{"compound": "MgNi2Si", "space_group": "Fm-3m", "method": "DFT-r2SCAN", "r2SCAN resistivity of a square wire of width 8 nm at 300 K [micro-ohm cm]": 20.6}
{"compound": "Li2BeF4", "space_group": "Fd-3m", "method": "r2SCAN+rVV10", "calculated band gap E_g [eV]": 10.12}
{"compound": "MgSb2Te3I2", "space_group": "P-3m1", "method": "r2SCAN+rVV10", "net magnetic moment μ [Bohr magnetons per atom]": 0.00}
{"compound": "Sc4Ge3", "space_group": "I-43d", "method": "DFT-r2SCAN", "formation energy [eV per atom]": -0.93}
{"compound": "CsLaGeTe4", "space_group": "P2_1", "method": "the learned potential PET-MAD, at its own relaxed structure and not DFT's", "V_0 (MLIP-relaxed structure) [Å3/atom]": 40.13}
{"compound": "lithium metatitanate", "space_group": "C2/m", "method": "DFT-HSE06", "V/N [Å3/atom]": 8.8, "expt.": "Li2TiO3 (C2/c): volume 8.86 Å³/atom (diffraction)"}
{"compound": "Na7Sn2I11", "space_group": "C2/m", "system": "gap: HSE06, wavelength: 589, thickness: 500", "method": "r2SCAN with independent particles and HSE06's gap", "polarization-dependent absorption edge shift [eV]": 1.19, "α at λ = 589 nm [per μm]": 0.00, "photovoltaic efficiency limit for an absorber thickness of 500 nm [%]": 17.8, "high-frequency dielectric constant ε_∞ in the independent-particle approximation": 4.48}
{"compound": "YIrC", "space_group": "P42/mmc", "method": "DFT-r2SCAN", "remark": "the magnetic order is undecided", "largest site-resolved magnetic moment [Bohr magnetons]": 0.07, "modulus of the electron spin polarization P(E_F) [%]": 6, "E(lowest non-FM order) − E(FM) [meV per magnetic atom]": 1}
{"compound": "BaSnCl4", "space_group": "Amm2", "method": "DFT-r2SCAN", "formation energy [eV per atom]": -2.02}
{"compound": "TlFeSe2", "space_group": "Fdd2", "method": "r2SCAN+rVV10", "maximum eigenvalue of the hole effective-mass tensor [m0]": 1.55, "energy separation between the highest and second-highest valence bands at the VBM k-point [eV]": 0.42, "smallest vertical gap to the next band up among states near the conduction band edge [eV]": 0.15, "minimum VB1–VB2 splitting over states near the VBM [eV]": 0.20}
{"compound": "CaSnTeO6", "space_group": "P312", "method": "DFT-HSE06", "net magnetic moment μ [Bohr magnetons per atom]": 0.00}
{"compound": "LiOsAl2", "space_group": "Fm-3m", "method": "DFT-r2SCAN", "net magnetic moment μ [Bohr magnetons per atom]": 0.00}
{"compound": "CsP2", "space_group": "P2_1/m", "system": "spin-paired calculation", "method": "r2SCAN+rVV10", "V/N [Å3/atom]": 36.4}
{"compound": "LuCO3(OH)", "space_group": "C2/m", "method": "r2SCAN+D4", "formation energy [eV per atom]": -2.18}
{"compound": "HoLuNb2C4", "space_group": "Imma", "method": "DFT-r2SCAN", "formation energy [eV per atom]": -0.64}
{"compound": "Cs2PdC2", "space_group": "P-3m1", "method": "r2SCAN+rVV10", "formation energy [eV per atom]": -0.05}